Simulation summary

* In4 P1 Sb3 [R3m, rhombohedral], -4.5% (0001) biaxial strain, out-of-plane dimension fixed: PET-OMAD-S (machine-learned potential) (remark: without LO-TO splitting) maximum zone-center phonon frequency (no LO-TO splitting) 319 cm-1
* Cs3AgTe [P63/m]: SevenNet-0 (machine-learned potential) (remark: without LO-TO splitting) maximum zone-center phonon frequency (no LO-TO splitting) 179 cm-1
* RuSi (ruthenium monosilicide) [Pnma, orthorhombic], in the PtSi lattice: DFT (PBEsol) (remark: without LO-TO splitting) maximum zone-center phonon frequency (no LO-TO splitting) 334 cm-1
* Cd4HgS3Te2 [R3m]: r2SCAN meta-GGA (remark: without LO-TO splitting) maximum zone-center phonon frequency (no LO-TO splitting) 284 cm-1
* FeB [Cmcm], +2.4% biaxial strain in the (001) plane: r2SCAN meta-GGA (remark: without LO-TO splitting) maximum zone-center phonon frequency (no LO-TO splitting) 822 cm-1
* LiGaTe2 (lithium gallium telluride) [P3m1, trigonal]: PET-OMat-S (machine-learned potential) (remark: without LO-TO splitting) maximum zone-center phonon frequency (no LO-TO splitting) 319 cm-1; vs lab value: LiGaTe2 (I-42d): highest zone-centre phonon = 340 cm⁻¹ (Raman and infrared spectra)
* PbZn3SSe3 [P3m1], on the lattice of CdZn3SSe3: r2SCAN meta-GGA (remark: without LO-TO splitting) maximum zone-center phonon frequency (no LO-TO splitting) 330 cm-1
* WReS3Se [P3m1]: rVV10 (remark: without LO-TO splitting) maximum zone-center phonon frequency (no LO-TO splitting) 410 cm-1
* In2Al3As3Bi2 [R3m], on the lattice of In2Al3As3Sb2: DFT (PBEsol) (remark: without LO-TO splitting) maximum zone-center phonon frequency (no LO-TO splitting) 339 cm-1
* D022 TaPt3, in the VPt3 lattice: DFT (PBEsol) (remark: without LO-TO splitting) maximum zone-center phonon frequency (no LO-TO splitting) 197 cm-1
* HfP2 (hafnium diphosphide) [P4/nmm, tetragonal]: r2SCAN meta-GGA (remark: without LO-TO splitting) maximum zone-center phonon frequency (no LO-TO splitting) 323 cm-1
* O5 Pb1 Ti2 [C2, monoclinic], in the BaTi2O5 lattice: HSE06 hybrid DFT (remark: without LO-TO splitting) maximum zone-center phonon frequency (no LO-TO splitting) 829 cm-1
* B3 N2 P1 [I-4m2, tetragonal], at 12 GPa: DFT (PBEsol) (remark: without LO-TO splitting) maximum zone-center phonon frequency (no LO-TO splitting) 1075 cm-1
* VB2 (vanadium diboride) [R-3m, rhombohedral]: DFT (PBEsol) (remark: without LO-TO splitting) maximum zone-center phonon frequency (no LO-TO splitting) 1007 cm-1
* K6 O1 Zn3 [C2/m, monoclinic], in the K6Hg3O lattice: DFT (PBEsol) (remark: without LO-TO splitting) maximum zone-center phonon frequency (no LO-TO splitting) 271 cm-1
* HfS [I41md], on the lattice of TiS: DFT (PBEsol) (remark: without LO-TO splitting) maximum zone-center phonon frequency (no LO-TO splitting) 438 cm-1
* Co2 Fe3 [C2/m, monoclinic], +2.4% (001) biaxial strain, out-of-plane dimension fixed: r2SCAN meta-GGA (remark: without LO-TO splitting) maximum zone-center phonon frequency (no LO-TO splitting) 268 cm-1
* Cd1 Hg1 Mg2 S2 Se2 [Pmm2, orthorhombic], +3% (010) biaxial strain: DFT (PBEsol) (remark: without LO-TO splitting) maximum zone-center phonon frequency (no LO-TO splitting) 304 cm-1
* CdZn2HgSeTe3 [Cm], +1% biaxial strain in the (001) plane: Stillinger-Weber (force field) (remark: without LO-TO splitting) maximum zone-center phonon frequency (no LO-TO splitting) 286 cm-1
* SnO2 (tin dioxide) [I4/m, tetragonal], in the PbO2 lattice: SevenNet-0+D3(BJ) (machine-learned potential) (remark: without LO-TO splitting) maximum zone-center phonon frequency (no LO-TO splitting) 555 cm-1; vs lab value: unstrained SnO2 (rutile, P42/mnm): highest zone-centre phonon = 776 cm⁻¹ (B2g Raman)
* Ga1 In1 Sb2 [P-4m2, tetragonal], [110], [001] shear strain component = +3.6%: SOGGA (remark: without LO-TO splitting) maximum zone-center phonon frequency (no LO-TO splitting) 210 cm-1
* TaNbAsP [Pc], +1.5% biaxial strain in the (010) plane, other dimensions held: r2SCAN meta-GGA (remark: without LO-TO splitting) maximum zone-center phonon frequency (no LO-TO splitting) 359 cm-1
* CuGaSe2 [Pm], at 0.5 GPa: rVV10 (remark: without LO-TO splitting) maximum zone-center phonon frequency (no LO-TO splitting) 247 cm-1; vs lab value: CuGaSe2 (chalcopyrite, I-42d) at ambient pressure: highest zone-centre phonon = 273 cm⁻¹ (single crystal, E mode, Raman)
* Ag1 Al1 F6 [R-3, rhombohedral]: r2SCAN meta-GGA (remark: doubtful: the cells may be in different spin or electronic states, so their differences needn't come from the stated change; without LO-TO splitting) maximum zone-center phonon frequency (no LO-TO splitting) 572 cm-1